DFT results

Crystal & Space group & Case & experiment & Theory & Remark & Mean atomic volume [Å3/atom] \\
\hline
δ′-niobium nitride & P6$_{3}$/mmc & +2% biaxial strain parallel to (0001) & unstrained NbN (P63/mmc): volume = 10.55 Å³/atom (diffraction) & DFT-PBEsol & - & 10.7 \\
InB$_{2}$N$_{2}$P & I$\bar{4}$m2 & - & - & MACE-MPA-0 (machine-learned potential) & doubtful: it relaxed to a cell whose proportions differ from the given one's by over 8% & 10.6 \\
NaCl-type strontium sulfide & - & - & volume = 27.14 Å³/atom (diffraction) & DFT-PBEsol & - & 26.7 \\
Zr$_{2}$VCN$_{2}$ & I4mm & - & - & DFT-PBEsol & doubtful & 11.1 \\
carbon (C) & R$\bar{3}$m & - & C (Fd-3m): volume = 5.67 Å³/atom (313 K, diffraction) & r2SCAN+rVV10 & - & 8.9 \\
rock-salt CsH & Fm-3m & - & volume = 32.40 Å³/atom (diffraction) & DFT-PBE & - & 33.3 \\
maldonite (Au$_{2}$Bi) & - & under 2 GPa pressure & Au2Bi (Fd-3m) at ambient pressure: volume = 20.87 Å³/atom (diffraction) & PET-OMAD-S (machine-learned potential) & - & 20.5 \\
antiperovskite La3AlN & Pm-3m & - & - & DFT-PBEsol & - & 25.4 \\
antifluorite sodium telluride & - & - & volume = 32.42 Å³/atom (diffraction) & DFT-r2SCAN & - & 32.3 \\
aluminum antimonide (AlSb) & - & +3% axial strain in the [110] direction & unstrained AlSb (F-43m): volume = 28.86 Å³/atom (diffraction) & MACE-MPA-0 (machine-learned potential) & - & 30.3 \\
silver antimonide (AgSb) & P3m1 & - & - & BLYP & doubtful: it relaxed to a cell whose proportions differ from the given one's by over 8% & 27.3 \\
InBN2 & P-4m2 & +0.5% biaxial strain in the (110) plane & - & SevenNet-0 (machine-learned potential) & - & 10.4 \\